Q: What does r2SCAN give for VWCo$_2$Si$_2$(0 1 0) surface [Pmc2$_1$, no. 26] (6.8 Å film)?
A: The DOS near E$_F$ (about ±0.2 eV) is 1.044 states/eV per atom.

Q: What does r2SCAN give for rocksalt MgSe(0 0 1) surface [Fm-3m, no. 225] (13.6 Å film)?
A: The electron affinity χ is 3.09 eV.

Task: estimate the vdW-DF2 result for NiCdSn2 [P-3m1].
Answer: volume per atom 25.4 Å³/atom

Task: estimate the PET-OMAD-S (machine-learned potential) result for NaScZn$_4$N$_4$ [P2/m, no. 10].
Answer: compression modulus 126 GPa

Task: estimate the PBE result for TiVSiGe [Cm, no. 8].
Answer: volume per atom 14.8 Å³/atom

Task: estimate the PBE result for rock-salt SrSe [Fm-3m].
Answer: volume per atom 31.3 Å³/atom
Experiment gives it a volume of 30.23 Å³/atom (diffraction).

Q: What does r2SCAN give for ordered CdSe$_{0.2}$Te$_{0.8}$(0 1 0) surface [R3m, no. 160] (9.3 Å film)?
A: The ionization potential is 5.66 eV.

Task: estimate the PBE result for a neutral Zn vacancy in CaZnPI [R3m] (28-atom cell) (remark: doubtful).
Answer: net spin magnetic moment per cell 0.219 μ_B and largest single-site spin moment (m$_{max}$) 0.026 μ_B